Calculated properties

With hybrid DFT (HSE06), we obtain for SrNb2O6 (space group Pbcn) (at the lattice parameters of CaNb2O6) a calculated band gap of 5.29 eV. Experiment gives unstrained SrNb2O6 (P21/c) a band gap of 4.18 eV (powder, UV-vis diffuse reflectance absorption edge). Calculations on Ni5LiP (space group P4/mmm) with r2SCAN+rVV10 yield a volume of 11.0 Å³ per atom. Calculations on Y3ScGeBiS2 (space group Pm) with r2SCAN+SOC yield a density of states within about 0.2 eV of the Fermi level of 0.282 states/eV per atom. With SevenNet-0 (machine-learned potential), we obtain for YUO4 (space group I41/amd) (remark: without LO-TO splitting) a highest zone-center phonon frequency of 566 cm⁻¹. Calculations on CaAl2Bi2 (space group P63/mmc) with hybrid DFT (HSE06) yield a calculated smallest direct gap of 0.153 eV, a shear modulus (Hill average) of 26.59 GPa, a Young's modulus (Hill average) of 66.08 GPa, an elastic constant C11 of 82.28 GPa, an elastic constant C12 of 26.00 GPa and an elastic constant C13 of 24.26 GPa. With DFT (PBEsol), we obtain for Fe6InSi (space group R-3m) (spin-polarized, FM) a lattice constant a of 4.056 Å, a lattice constant c of 20.05 Å, a density of 8.336 g/cm³ and a mean distance to the nearest neighbour of 2.382 Å. With M06-SX, we obtain for TiTaO4 (space group P21/c) a calculated band gap of 2.36 eV. With hybrid DFT (HSE06), we obtain for CrTa4NbSi6 (space group P2/m) a net magnetic moment of 0.24 μB per atom. Calculations on LiYbSe2 (space group R-3m) (at the lattice parameters of LiYbS2) with HSEsol yield a mean electron effective mass of 0.31 electron masses. With MACE-MPA-0 (machine-learned potential), we obtain for Sc2S (space group P63mc) (under 3 GPa pressure) a volume of 20.0 Å³ per atom. With BLYP, we obtain for LaPdAl5 (space group P4/mmm) a calculated band gap of 0.00 eV. Calculations on Zr4IrZn3 (space group Pmmm) with DFT (PBEsol) yield a volume of 17.6 Å³ per atom. With DFT (r2SCAN), we obtain for Lu3O (space group P6322) a lowest optical phonon at the zone centre (negative if imaginary) of 78.74 cm⁻¹. With DFT (PBEsol), we obtain for W3Hf2Ta3C8 (space group P2/m) a volume of 10.9 Å³ per atom. With DFT (PBEsol), we obtain for Hf2ZrTiN4 (space group Pmmm) a volume of 11.0 Å³ per atom. Calculations on HgZn3Se3Te (space group R3m) with PET-OMAD-S (machine-learned potential) yield a formation energy of -0.47 eV per atom.